Calculated properties

vdW-DF-C09 run on Bi2Te3 in R-3m, sheet, 1 layer finished: computed smallest direct gap = 1.340 eV [lab value: bulk Bi2Te3 (R-3m): smallest direct gap = 0.18 eV]
Tersoff (force field) run on alpha-cristobalite silica in P4_32_12, tetragonal finished: volume = 15.3 Å³/atom [lab value: volume = 14.35 Å³/atom (diffraction)]
DFT-LDA run on monoclinic Al6MoTi(010) surface in C2/m, monoclinic, 3.8 Å film (remark: doubtful: it includes the strain energy of another functional's geometry) finished: surface energy = 2.14 J/m2
HSE06@PBE run on monoclinic Ge3Si5 in Pm, monoclinic finished: computed widest gap near the Fermi level = 0.985 eV, computed gap between filled and empty levels = 0.985 eV
MACE-MPA-0 (machine-learned potential) run on hexagonal NbTaC2 in P-6m2, hexagonal finished: bulk modulus = 335 GPa
SevenNet-0 (machine-learned potential) run on spinel cadmium aluminate finished: volume = 10.9 Å³/atom
PBEsol+D3 run on CdAs2 in I4122 finished: computed gap between filled and empty levels = 0.183 eV
LAK run on thenardite-type silver sulphate(001) surface, 15.3 Å film finished: ionization potential = 6.42 eV